Computed values

[r2SCAN+rVV10] cubic Sc2O3 (Ia-3): K_0 = 186 GPa; vs measured: bulk modulus 189 GPa (powder, equation of state)
[HSE06 with spin-orbit coupling where it matters, at 300 K] TiW2O8 (C2/c): HSE06 electron DOS mass = 2.78 m_0
[DFT-HSE06] Cs2Sn2ICl5 (Amm2): calculated E_g^dir = 1.56 eV
[r2SCAN+rVV10] (31-1) Cu2CdSnTe2Se2 surface (C2) (remark: may be polar): specific surface energy = 0.5 J m⁻²
[DFT-r2SCAN] Ti3Ga4 (I4/mmm): G = 70 GPa, Young's modulus E = 176 GPa
[DFT-r2SCAN] Rh36PtSn23 (R3): calculated density = 10.34 g/cm³, E_hull (compound itself excluded from the hull) = 102 meV per atom, cohesive energy = 4.92 eV atom⁻¹, electronic DOS g(E_F) = 0.39 per eV per atom
[DFT-r2SCAN] ZnCo3Fe8O16 (P-4m2) (remark: the magnetic order is undecided): maximum atomic magnetic moment μ_max = 3.89 Bohr magnetons, net magnetization = 1.20 T, magnitude of the spin polarization at the Fermi level = 17 %, lowest energy among non-FM spin configurations, referenced to FM = -118 meV per magnetic atom
[DFT-r2SCAN] Sr2AgZn (Amm2), neutral strontium vacancy: net magnetic moment of the vacancy supercell relative to the pristine supercell = 0.19 Bohr magnetons
[an optimally tuned hybrid (PBE-based, with a spin-orbit correction)] TiSn2O6 (P4_2/mnm): calculated E_g,dir − E_g,fund (OT hybrid functional) = 0.00 eV
[r2SCAN+U+rVV10] α-MnMoO4-type CrVO4 (C2/m): maximum atomic magnetic moment μ_max = 2.32 Bohr magnetons, net magnetization = 0.00 T, lowest energy among non-FM spin configurations, referenced to FM = -3 meV per magnetic atom; vs measured: CrVO4 (Cmcm): ordered moment 2.1 μB (for Cr, 4.2 K)
[DD-RSH-CAM with spin-orbit coupling] CdSiN2 (Pna2_1): calculated difference between the lowest direct and fundamental band gaps (E_dir − E_g) in DD-RSH-CAM = 0.55 eV
[DFT-r2SCAN] BaRh2P2 (I4/mmm): E_form = -1.1 eV atom⁻¹
[DFT-r2SCAN] (311) FeAlB surface (Pmma) (remark: on (311), C next to Fe, H to B and Fe): r2SCAN activation energy for CH4 dissociation from the gas phase = 0.667 eV, E_TS for CH4 dissociation in r2SCAN = 0.67 eV
[DFT-r2SCAN] Y3Mg2Os (Cmmm), (001) surface: specific surface energy = 0.8 J m⁻²
[DFT-r2SCAN] NaSmF4 (P1): K_0 = 80 GPa
[r2SCAN+U] (110) MgFeGaO4 surface (P4_122): VBM depth below vacuum = 5.3 eV